Computed values

Crystal; Space group; System; Theory; Volume [Å³/atom]; lab value
orthorhombic ordered AcLuTe0.5S2.5; Amm2, #38; -; PBEsol; 25.4; -
trigonal Zr2VS2Se4; P3m1, #156; -; r2SCAN+D3(BJ); 22.9; -
tetragonal CsLiZnO2; I-4m2, #119; -; r2SCAN+D3(BJ)-ATM; 15.0; -
TiAuZn2; P4/mmm; -; MS-PBEl; 15.5; -
Sr3AsClBr2; P4/mmm; -; HSEsol; 33.0; -
hexagonal LaIr; P6_3/mmc, #194; -; HSEsol; 24.3; -
trigonal CaAu2AgZn2; P-3m1, #164; -; MACE-MPA-0 (machine-learned potential); 19.8; -
2H-MoTe2; -; +1.5% uniaxial strain along [1-100]; r2SCAN+rVV10; 26.0; unstrained MoTe2 (P63/mmc): volume 24.96 Å³/atom (diffraction)
hexagonal ZrAuGa; P6_3/mmc, #194; -; rSCAN; 18.2; -
CuNb2Sb3; P-4m2; -; PBEsol; 19.3; -
orthorhombic Zr2Mo; Fmmm, #69; -; HSE06; 20.6; -
rock-salt CaO; Fm-3m; -; PET-OMAD-S (machine-learned potential); 13.5; volume 13.95 Å³/atom (298 K, diffraction)